Task: estimate the MACE-MPA-0 (machine-learned potential) result for TiSiO$_4$ (titanium orthosilicate) (space group P2) (remark: without LO-TO splitting).
Answer: highest-frequency Γ mode without LO–TO splitting 1045 cm^-1

Task: estimate the PET-OMat-S (machine-learned potential) result for AuCu3-type Ga$_3$Lu (+4.5% uniaxial strain along [111]) (remark: without LO-TO splitting).
Answer: highest-frequency Γ mode without LO–TO splitting 172 cm^-1

Q: What does r2SCAN meta-GGA give for Ba2AlTaO6 (space group Fm-3m) (remark: without LO-TO splitting)?
A: The highest-frequency Γ mode without LO–TO splitting is 782 cm^-1.

Task: estimate the PET-MAD-S 1.6 (machine-learned potential) result for Ga$_2$NP (space group P$\bar{4}$m2) (-3.6% uniaxial strain along [100]) (remark: without LO-TO splitting).
Answer: highest-frequency Γ mode without LO–TO splitting 532 cm^-1

Q: What does MACE-MPA-0 (machine-learned potential) give for Cu$_9$Pt$_2$Rh (space group P4/mmm) (remark: without LO-TO splitting)?
A: The highest-frequency Γ mode without LO–TO splitting is 220 cm^-1.

Task: estimate the MACE-MPA-0 (machine-learned potential) result for AuBiPd$_3$Sn (space group P3m1) (remark: without LO-TO splitting).
Answer: highest-frequency Γ mode without LO–TO splitting 131 cm^-1

Q: What does MACE-MPA-0 (machine-learned potential) give for Ge$_4$Si$_4$Ti$_3$V (space group Imm2) (remark: without LO-TO splitting)?
A: The highest-frequency Γ mode without LO–TO splitting is 270 cm^-1.

Task: estimate the PET-OMAD-S (machine-learned potential) result for Ge5SeTe4 (space group R3m) (remark: without LO-TO splitting).
Answer: highest-frequency Γ mode without LO–TO splitting 213 cm^-1

Q: What does PET-OMat-S (machine-learned potential) give for RuAl (space group P-6m2) (on the lattice of AgAl) (remark: without LO-TO splitting)?
A: The highest-frequency Γ mode without LO–TO splitting is 191 cm^-1.

Task: estimate the PET-OMat-S (machine-learned potential) result for rutile GeO2 (space group P42/mnm) (at 5 GPa) (remark: without LO-TO splitting).
Answer: highest-frequency Γ mode without LO–TO splitting 810 cm^-1
In the lab, GeO2 (rutile, P42/mnm) at ambient pressure shows a highest zone-centre phonon of 870 cm⁻¹ (B2g Raman).

Q: What does PET-OMat-S (machine-learned potential) give for Cu$_2$NiPt (space group C2/m) (remark: without LO-TO splitting)?
A: The highest-frequency Γ mode without LO–TO splitting is 252 cm^-1.

Q: What does PET-OMAD-S (machine-learned potential) give for Li$_3$Pb (space group Fm$\bar{3}$m) (on the lattice of Li3Ge) (remark: without LO-TO splitting)?
A: The highest-frequency Γ mode without LO–TO splitting is 416 cm^-1.

Task: estimate the DFT-LDA result for half-Heusler titanium nickel stannide (+2.25% biaxial strain in the (001) plane) (remark: without LO-TO splitting).
Answer: highest-frequency Γ mode without LO–TO splitting 262 cm^-1
Experimentally, unstrained TiNiSn (F-43m) has a highest zone-centre phonon of 255 cm⁻¹ (Raman spectroscopy).

Q: What does DFT (PBEsol) give for a 2D form of ordered GaSe$_{0.5}$S$_{0.5}$ (remark: without LO-TO splitting)?
A: The highest-frequency Γ mode without LO–TO splitting is 339 cm^-1.

Q: What does PET-OMat-S (machine-learned potential) give for CoNi$_6$Pd (space group P4/mmm) (remark: without LO-TO splitting)?
A: The highest-frequency Γ mode without LO–TO splitting is 275 cm^-1.

Q: What does LAK give for antifluorite dirubidium selenide (remark: without LO-TO splitting)?
A: The highest-frequency Γ mode without LO–TO splitting is 106 cm^-1.